Calculated properties

With r²SCAN+D4, we obtain for CsRbSr₂Sb₂ (P4mm) an effective mass of electrons of 0.25 m_0.

Calculations on a neutral Al vacancy (site 1 of 3) in Mn4FeAl5 (P4/mmm) (40-atom cell) with r2SCAN meta-GGA (remark: doubtful) yield a net μ_spin per cell of 45.62 Bohr magnetons.

With HSE06 hybrid DFT, we obtain for the SrPtGa₃ (100) surface (I4mm) (10.9 Å thick film) a theoretical E_gap of 0.00 eV.

With HISS, we obtain for the AgCu₃Au₄Sn₄ (010) surface (C2/m) (19.6 Å thick film) (remark: doubtful: the k-mesh, or the interpolation on it, may be too coarse) a near-Fermi-level density of states (DOS, window half-width ≈ 0.2 eV) of 0.360 states/eV per atom.

With HSE03, we obtain for Li_Ni (site 2 of 2) in CoNi₃Al₄ (Pmmm) (substituted fraction x = 1/12) (remark: doubtful: the cells may be in different spin or electronic states, so their differences needn't come from the stated change) a near-Fermi-level density of states (DOS, window half-width ≈ 0.4 eV) of 0.248 states/eV per atom and a net μ_spin per cell of 7.652 Bohr magnetons.

Calculations on PtSTe (Cm) with r²SCAN+D3(BJ) yield a near-Fermi-level density of states (DOS, window half-width ≈ 0.4 eV) of 0.237 states/eV per atom, a Hill-averaged shear modulus G_H of 31.06 GPa, an E_Hill of 76.16 GPa, a ν_H of 0.226, a polycrystalline P-wave velocity of 3.199 km/s and a transverse sound velocity v_t of the polycrystalline aggregate of 1.904 km/s.

Calculations on As_N (site 6 of 7) in Hf₂Ti₂Cr₃N₇ (R3m) (As doping level: 4.76%) with PBEsol+DMFT yield a largest paramagnetic-state d-shell local moment at long times of 2.194 Bohr magnetons and a maximum equal-time d-shell moment of 2.617 Bohr magnetons.

Calculations on the BaIrO₅ (010) surface (P1̄) (11.6 Å thick film) with r²SCAN+D3(BJ) yield a near-Fermi-level density of states (DOS, window half-width ≈ 0.2 eV) of 0.577 states/eV per atom.

With GGA-PBEsol, we obtain for the TiV₂WN₂ (100) surface (Imm2) (3.9 Å thick film) a near-Fermi-level density of states (DOS, window half-width ≈ 0.2 eV) of 0.580 states/eV per atom.

With mBEEF, we obtain for Rh_Y in yttrium orthovanadate (I4₁/amd) (substituted fraction x = 1/6) a net μ_spin per cell of 4 Bohr magnetons and a largest atomic spin magnetic moment of 2.849 Bohr magnetons.

Calculations on Va_Zn (q = 0) (site 2 of 2) in a sheet of Zn₂In₂S₅ (36-atom supercell, referenced to the pure elements) with AM05 (remark: doubtful: it includes the strain energy of another functional's geometry) yield a formation energy of 0.55 eV.

With HSE06 hybrid DFT, we obtain for Fe_Ta (site 2 of 2) in beta-bismuth tantalate (Fe doping level: 12.5%) a theoretical maximum bandgap in the neighbourhood of the Fermi energy of 1.808 eV, a theoretical occupied-unoccupied gap of 1.808 eV, a net μ_spin per cell of 3 Bohr magnetons and a largest atomic spin magnetic moment of 2.561 Bohr magnetons. In experiments on undoped BiTaO4 (P-1), the band gap is 3.06 eV (powder, UV-vis diffuse reflectance).

Calculations on Ca_Ba (site 2 of 2) in Ba₃Sc₂BiO₉ (P3̄m1) (substituted fraction x = 1/6) with HSE06 hybrid DFT yield a near-Fermi-level density of states (DOS, window half-width ≈ 0.4 eV) of 0.471 states/eV per atom.

Calculations on In_Pd (q = 0) (site 1 of 5) in WPd₁₂In₃ (P4/mmm) (32 atoms/cell) with GGA-PBEsol yield a near-Fermi-level density of states (DOS, window half-width ≈ 0.4 eV) of 0.549 states/eV per atom.

With r2SCAN meta-GGA, we obtain for the BaMg₂Ag₂Ga₂ (101̄1) surface (R3̄m) (11.6 Å thick film) an average nearest-neighbor distance ⟨d_NN⟩ of 2.766 Å, a slab thickness d between the centres of the outermost atoms of 10.47 Å and a shortest interatomic distance of 2.554 Å.

With SG4, we obtain for Cd substituting for Ni (4-fold site) in CuCo3Ni2S8 (R3m) (1 in 4) a near-Fermi-level density of states (DOS, window half-width ≈ 0.4 eV) of 0.422 states/eV per atom.

With HSE06 hybrid DFT, we obtain for the Ti₂Ge (101) surface (I4/mcm) (11.7 Å thick film) (remark: doubtful: it includes the strain energy of another functional's geometry) a surface formation energy of 2.01 J m-2.

Calculations on Sb_As (site 2 of 2) in La₈As₅P (I4̄) (Sb doping level: 10%) with rev-vdW-DF2 yield a near-Fermi-level density of states (DOS, window half-width ≈ 0.4 eV) of 0.816 states/eV per atom.

With GGA-PBEsol, we obtain for a neutral Zn-on-Rh antisite in TaRhZn2 (P4mm) (32-atom cell, from the pure elements) a formation energy of 1.36 eV.

Calculations on Nb substituting for Sc in ScPtGa (P-6m2) (1 in 12) with GGA-PBEsol yield a substitution energy of 1.23 eV.

With optB88-vdW, we obtain for NbSn₂S₄Se₂ (C2/m) (remark: doubtful: it includes the strain energy of another functional's geometry) a heat of formation of -0.55 eV per atom.

With rVV10, we obtain for Va_Te (q = 0) in titanium ditelluride (R3̄m) (titanium-rich, 36 atoms/cell) (remark: doubtful: it relaxed to a cell whose proportions differ from the given one's by over 8%) a formation energy of 0.85 eV.

With HSE06 hybrid DFT, we obtain for Zn substituting for Mg in MgHg2Te3 (Imm2) (1 in 5) (remark: doubtful: it includes the strain energy of another functional's geometry) a substitution energy of 0.85 eV.

Calculations on the Co₂PtNi₂ (110) surface (I4/mmm) (7.3 Å thick film) with r²SCAN+rVV10 yield a near-Fermi-level density of states (DOS, window half-width ≈ 0.2 eV) of 1.072 states/eV per atom, a DOS spin polarization near E_F of -68.84 % and a largest atomic spin magnetic moment of 2.103 Bohr magnetons.

Calculations on the (001) surface of MnAlSi (P4/nmm) (11.4 Å film) with DFT-LDA yield a near-Fermi-level density of states (DOS, window half-width ≈ 0.2 eV) of 0.848 states/eV per atom, a DOS spin polarization near E_F of -32.05 % and a largest atomic spin magnetic moment of 1.496 Bohr magnetons.

With r2SCAN meta-GGA, we obtain for WMoSiGe3 (Amm2) an a-axis lattice constant of 4.657 Å, a unit cell dimension b of 4.663 Å, a c lattice constant of 8.092 Å, a mass density of 9.935 g/cc, an average nearest-neighbor distance ⟨d_NN⟩ of 2.638 Å and a W–neighbour distance averaged over the 10 closest atoms of 2.685 Å.

With r²SCAN+D3(BJ), we obtain for a two-dimensional crystal of vanadium ditelluride (R3m) (2-layer stack) (remark: doubtful) an E_vac − E_CBM of 5.01 eV.

With r2SCAN meta-GGA, we obtain for K₃NaCu₂As₂ (Pm) an a-axis lattice constant of 6.048 Å, a unit cell dimension b of 5.634 Å and a c lattice constant of 6.353 Å.

Calculations on Ga₂SiGeO₆ (P31m) with r2SCAN meta-GGA yield an effective mass of electrons of 0.33 m_0.

With r2SCAN meta-GGA, we obtain for a neutral Se interstitial in Pb8S5Se3 (Pmm2) (32-atom cell) a largest host-atom relaxation distance of 1.122 Å.

With HSE06 hybrid DFT, we obtain for LaPd₄P₂ (P4₂/mnm) a near-Fermi-level density of states (DOS, window half-width ≈ 0.4 eV) of 0.488 states/eV per atom.

Calculations on O_C in U₂RuC₂ (I4/mmm) (substituted fraction x = 1/10) with BEEF-vdW yield a near-Fermi-level density of states (DOS, window half-width ≈ 0.4 eV) of 1.346 states/eV per atom, a DOS spin polarization near E_F of 56.42 %, a net μ_spin per cell of 9.493 Bohr magnetons and a largest atomic spin magnetic moment of 1.255 Bohr magnetons.